crystal, space group, system, method, remark, result, lab value
La₂AlSb₄ (lanthanum aluminum antimonide), #115, "(111) surface, a half layer of Al termination above La", r²SCAN+rVV10, -, work function Φ 3.45 eV, -
wolframite-type scandium tantalate, -, "(011) surface, O termination above Sc, from the bulk band edges", DFT (r2SCAN), -, valence band maximum below the vacuum level 6.42 eV, -
Mn4Al11, P-1, dilute Si solute, DFT (r2SCAN), it replaces Al, ΔH_sol at saturation 0.39 eV; volume change -3.8 Å³ per solute atom, -
Y₃Cu₄Ge₄ (yttrium copper germanide), #71, dilute solid solution of cobalt, DFT (r2SCAN), it replaces Cu, ΔH_sol at saturation 0.23 eV; volume change -0.7 Å³ per solute atom; impurity magnetic moment 1.7 μB, -
In0.25Ga0.75N, P63mc, random alloy, hybrid DFT (HSE06), -, computed E_g 2.32 eV, "In0.25Ga0.75N (alloy, wurtzite, P63mc): band gap = 2.71 eV (film, spectroscopic ellipsometry)"
olivine-type calcium thiosilicate, -, "promethium at the calcium position, Wyckoff position 4c at (0.23, 0.25, 0.48)", r²SCAN with HSE06 band edges, further charges may be stable, luminescence band width at 300 K for capture of a hole by the defect with charge 0 0.33 eV, -
monoclinic lanthanum niobate, -, "(111̄) surface, O termination above La", DFT (r2SCAN), -, outward relaxation of surface O atoms relative to the slab center 0.06 Å, -
Ba2Si5N8, Pmn21, "Al on Si's site, site 4b at 0.25 0.66 0.19", r²SCAN with HSE06 band edges, -, number of unpaired electrons (q = 0) 1; number of unpaired electrons (q = -1) 0.00, -
HZO, #7, "complex formed by lanthanum at the hafnium position and aluminum at the zirconium position, ordered alloy", PBE0, the host may rearrange around Al_Zr–La_Hf(0), complex binding energy (positive = bound) for Al_Zr (q = 0) + La_Hf (q = 0) → (Al_Zr-La_Hf) (q = 0) 1.44 eV, -
AgMgAlF₆ (silver magnesium aluminum fluoride), #163, "(101̄0) surface, a half layer of Ag termination above 2 F", DFT (r2SCAN), -, azimuthally averaged tensile surface stress -0.4 N/m, -
HoAsO4, I41/amd, Mo on As's site, hybrid DFT (HSE06), 4f levels left out, (+/0) defect level above the top of the valence band 4.12 eV; (+/0) defect level below the bottom of the conduction band 1.95 eV, -
V₅Ge₃ (vanadium germanide), #193, "(0001) surface, V₃Ge₃ termination above 2 V", DFT (r2SCAN), -, work function Φ 4.62 eV, -
beta-silicon nitride, -, complex formed by oxygen at the nitrogen position and carbon at the silicon position, hybrid DFT (HSE06), the host may rearrange around O_N(0), complex binding energy (positive = bound) for C_Si (q = 0) + O_N (q = 0) → (C_Si-O_N) (q = 0) 2.67 eV, -
RhF3, R-3c, interstitial Li, r²SCAN with HSE06 band edges, further charges may be stable, (+/0) defect level above the top of the valence band 2.36 eV; (+/0) defect level below the bottom of the conduction band 0.78 eV, -
K₂Na₄Be₂O₅ (potassium sodium beryllium oxide), #136, beryllium self-interstitial, hybrid DFT (HSE06), further charges may be stable, (2+/+) defect level above the top of the valence band 2.89 eV; (2+/+) defect level below the bottom of the conduction band 1.25 eV; (+/0) defect level above the top of the valence band 3.88 eV; (+/0) defect level below the bottom of the conduction band 0.27 eV, -
strontium lanthanum gallate, #107, magnesium at the lanthanum position, r²SCAN with HSE06 band edges, further charges may be stable, number of unpaired electrons (q = 0) 1; number of unpaired electrons (q = -1) 0.00, -
half-Heusler BiPdHo, -, "(100) surface, a half layer of Pd termination above HoBi", DFT (r2SCAN), -, specific surface energy 1.05 J/m2, -
intermetallic Ca₄YIn₅, #123, "(100) surface, 5 In termination above Ca₄Y", DFT (r2SCAN), -, work function Φ 4.04 eV, -
SrCu₄S₃ (strontium copper sulfide), #63, "(010) surface, Sr termination above 2 S", DFT (r2SCAN), -, energy of filled surface states above the top of the valence band 0.24 eV; azimuthally averaged tensile surface stress -0.5 N/m, -
HgCuAgSiSe₄, #82, nitrogen at the selenium position, r²SCAN with HSE06 band edges, -, number of unpaired electrons (q = 0) 1; number of unpaired electrons (q = -1) 0.00, -
Mg₂Ge₃O₈, #12, magnesium monovacancy, r²SCAN with HSE06 band edges, -, emission bandwidth at 300 K for electron capture by a center of charge -1 0.74 eV, -
barium hexafluorohafnate, #67, hafnium self-interstitial, r²SCAN with HSE06 band edges, further charges may be stable, number of unpaired electrons (q = +4) 0.00; number of unpaired electrons (q = +3) 1; number of unpaired electrons (q = +2) 0.00; number of unpaired electrons (q = +1) 1, -
Mg₄CdSe₅ (magnesium cadmium selenide), #156, "selenium monovacancy, Wyckoff site 1a, x = 0, y = 0, z = 0.72", r²SCAN+rVV10 with HSE06 band edges, -, number of unpaired electrons (q = +2) 0.00; number of unpaired electrons (q = 0) 0.00; number of unpaired electrons (q = -1) 1; number of unpaired electrons (q = -2) 0.00, -
aluminium tantalate, #60, titanium at the tantalum position, r²SCAN with HSE06 band edges, further charges may be stable, emission bandwidth at 300 K for electron capture by a center of charge 0 0.73 eV, -